| Formula | Symmetry | System | Functional | Remark | Result | lab value |
|---|---|---|---|---|---|---|
| Hg2K | Imma | (110) surface plane, 8.6 Å film | LDA | - | work function 3.11 eV | - |
| rock-salt SSr | Fm-3m | (001) surface plane, 11.8 Å film | r²SCAN | doubtful: it includes the strain energy of another functional's geometry | surface energy 0.43 J/m² | - |
| AsBrZn2 | R3m | (11-20) surface plane, 8.1 Å film | HSE06 | - | computed band gap 2.11 eV | - |
| PbS2 | I4/mcm | (100) surface plane, 6.1 Å film | PET-MAD-S 1.6 (machine-learned potential) | - | surface energy 0.37 J/m² | - |
| STi | P-6m2 | (11-20) surface plane, 8.1 Å film | PBE | - | work function 3.58 eV | - |
| Al5PAs3Sb | Imm2 | (010) surface, 4.1 Å film | HSEsol | - | electron affinity 3.49 eV | - |
| ordered Zr0.25Ti0.75B2 | P6/mmm | - | r²SCAN | - | formation energy -1.07 eV per atom | - |
| IInTe | P2_1/c | sheet, 2 layers | r2SCAN+D3(BJ) | - | mean electron effective mass 1.15 electron masses | - |
| O7ScSi2Y | C2 | aluminum replacing silicon, 1 in 6 | PBEsol | - | substitution energy 2.72 eV | - |
| HfWN2 | P-6m2 | - | PBE | - | lowest optical phonon at the zone centre (negative if imaginary) 124.3 cm⁻¹ | - |
| Ruddlesden-Popper Ba2SnO4 | I4/mmm | (001) surface, 19.9 Å film | PBEsol | - | mean distance to the nearest neighbour 2.250 Å; distance between the film's outermost nuclei 17.39 Å; shortest distance between two atoms 2.048 Å | - |
| Cs2PdPt2S4 | C2/m | - | PET-MAD-S 1.6 (machine-learned potential) | - | formation energy -0.93 eV per atom | - |
| BTa2 | Pbcn | - | PBEsol | - | volume 14.5 Å³ per atom | BTa2 (I4/mcm): volume 13.56 Å³/atom (diffraction) |
| Sb2SeTe2 | R3m | sheet, 3 layers | r2SCAN+D3(BJ) | doubtful | ionization potential 4.21 eV | - |
| BaSr3Zr4O12 | Pm | - | PBE | - | volume 14.4 Å³ per atom | - |
| AlInO3 | R3c | - | HSE06 | - | computed band gap 3.88 eV | - |
| OSn | Pmn2_1 | sheet, 3 layers | revTPSS | - | ionization potential 5.05 eV | OSn (P4/nmm): ionisation energy 4.65 eV (film, p-type, measured in air, photoelectron spectroscopy in air) |
| alpha-Ga2O3 | R-3c | (0001) surface, 6.7 Å film | HSE06@PBE | - | computed band gap 4.87 eV | bulk Ga2O3 (α, corundum, R-3c): band gap 5.1 eV |
| ordered Sn0.1Si0.4Ge0.5 | Cm | - | PBEsol | - | lattice constant a 13.26 Å; lattice constant b 4.000 Å; lattice constant c 9.796 Å | - |
| MgO6Sn5 | Pmm2 | sheet, 1 layer | r2SCAN+D3(BJ) | doubtful | ionization potential 5.74 eV | - |
| Cu2Sb2Sr | P4/nmm | bismuth replacing antimony (5-fold site), 12.5% Bi | vdW-DF-cx | doubtful | density of states within about 0.4 eV of the Fermi level 0.249 states/eV per atom | - |
| InN4ScY2 | P2/m | - | PBEsol | - | computed widest gap near the Fermi level 0.703 eV; computed gap between filled and empty levels 0.703 eV | - |
| ordered InAs0.25P0.75 | Amm2 | - | PBE | - | highest zone-centre vibration of the computed cell 303.4 cm⁻¹ | - |
| ordered Cd0.5Zn0.5S | R3m | (11-20) surface plane, 6.0 Å film | PBEsol+D3(BJ) | doubtful: it includes the strain energy of another functional's geometry | surface energy 0.66 J/m² | - |
| costibite (CoSSb) | - | (100) surface plane, 9.1 Å film | LDA | - | density of states within about 0.2 eV of the Fermi level 0.723 states/eV per atom | - |
| rock-salt NTi | Fm-3m | (001) surface plane, 6.4 Å film | PW91 | doubtful: it includes the strain energy of another functional's geometry | surface energy 1.24 J/m² | - |
| NiAs-type PtSb | - | (10-10) surface plane, 14.6 Å film | PBE | - | mean distance to the nearest neighbour 2.755 Å; distance between the film's outermost nuclei 13.07 Å; shortest distance between two atoms 2.733 Å | - |
| CsFLaN | R3m | oxygen replacing nitrogen, 1 in 7 | PBEsol | doubtful | net spin moment of the cell 0.407 μB; largest spin moment on one atom 0.043 μB | - |
| Al5PAs4 | Cm | - | PBEsol | - | volume 22.4 Å³ per atom | - |
| Al4Cu | Immm | (010) surface plane, 7.7 Å film | LDA | - | computed band gap 0.00 eV | - |
| ZrSi2 | Cmcm | (001) surface, 5.5 Å film | PBEsol | - | mean distance to the nearest neighbour 2.530 Å; distance between the film's outermost nuclei 3.816 Å; shortest distance between two atoms 2.372 Å | - |
| Al2NP | R3m | - | PET-OMat-S+D3(BJ) (machine-learned potential) | - | shear modulus (Hill average) 60.80 GPa; Young's modulus (Hill average) 155.3 GPa; elastic constant C11 192.3 GPa; elastic constant C12 54.26 GPa; elastic constant C13 74.35 GPa; elastic constant C33 276.2 GPa | - |